Calculated properties

| crystal | space group | method | average volume per atom [Å³/atom] | measured |
|---|---|---|---|---|
| Ba4OF6 | P42/nmc | hybrid DFT (HSE06) | 21.6 | - |
| Ni4CaB | P6/mmm | DFT (r2SCAN) | 12.2 | volume = 12.68 Å³/atom (diffraction) |
| SnPbCa2Te4 | I-4m2 | hybrid DFT (HSE06) | 33.1 | - |
| TaFeP | Pnma | DFT (r2SCAN) | 12.4 | - |
| TiMn2O6 | P-31m | r²SCAN+U | 9.5 | - |
| Cu2MgSiS4 | I-42m | r²SCAN+rVV10 | 18.4 | Cu2MgSiS4 (Pmn21): volume = 18.83 Å³/atom (293 K, diffraction) |
| Be2TeSe | P-4m2 | r²SCAN+rVV10 | 19.7 | - |
| NbTe4 | P4/mcc | r²SCAN+rVV10 | 29.4 | volume = 28.88 Å³/atom (diffraction) |